How well do first-principles methods describe Ca2NH (Fd-3m)?

Volume. Calculations give 15.98 Å³/atom with HSE06, 15.54 Å³/atom with PET-OMAD-S (machine-learned potential), 15.6 Å³/atom with r²SCAN+D3(BJ), 16.12 Å³/atom with PBE, 15.6 Å³/atom with vdW-DF3-opt2, 16.15 Å³/atom with PET-OMat-S (machine-learned potential), 15.52 Å³/atom with PBEsol, 15.84 Å³/atom with MS2 and 15.91 Å³/atom with r2SCAN. Measurements give 16.28 Å³/atom (293 K, diffraction).

Lattice constant a. Calculations give 10.06 Å with r2SCAN and 10.07 Å with HSE06. Experiment gives 10.138 Å (293 K, diffraction), 10.13 Å (rocksalt-based) and 10.138 Å (295 K, X-ray powder diffraction).